First-principles data

r2SCAN predicts that monoclinic SnSi₅C₆ (C2) ((100) biaxial strain, ε = +1.6%) has a mean atomic volume of 11 Å3/atom.
PBEsol predicts that monoclinic CoV₂Se₄ (C2/m) (+2% [100] uniaxial strain) has a mean atomic volume of 16 Å3/atom.
r2SCAN gives cubic LiIrZn₂ (Fm-3m) a mean atomic volume of 13 Å3/atom.
Stillinger-Weber (force field) predicts that rhombohedral Hg₄CdSeTe₄ (R3m) has a mean atomic volume of 33 Å3/atom.
PBEsol gives paraelectric lithium niobate (R-3c) (P = 4.5 GPa) a mean atomic volume of 10 Å3/atom. As measured, LiNbO3 (R-3c) at ambient pressure has a volume of 10.29 Å³/atom (diffraction).
r2SCAN gives cubic rubidium hexafluorosilicate (+1% [001] uniaxial strain) a mean atomic volume of 17 Å3/atom.
PBEsol predicts that VWN2 (Imm2) has a mean atomic volume of 9 Å3/atom.
PBE predicts that tetragonal V₂AgO₄ (I4₁/amd) ((001)-layered antiferromagnetic order) has a mean atomic volume of 12 Å3/atom.
PBEsol predicts that monoclinic ordered Zr₀.₂₅Ti₀.₇₅Si (Pm) ((100) biaxial strain, ε = +1%) has a mean atomic volume of 15 Å3/atom.
GFN1-xTB (tight binding) predicts that trigonal ordered Sn₀.₂₅Si₀.₇₅ (P-3m1) has a mean atomic volume of 24 Å3/atom.
PET-OMAD-S+D3(BJ) (machine-learned potential) predicts that hexagonal GaBNP (P-6m2) has a mean atomic volume of 14 Å3/atom.
PBE gives FeSi-type RuSi (P213) a mean atomic volume of 13 Å3/atom.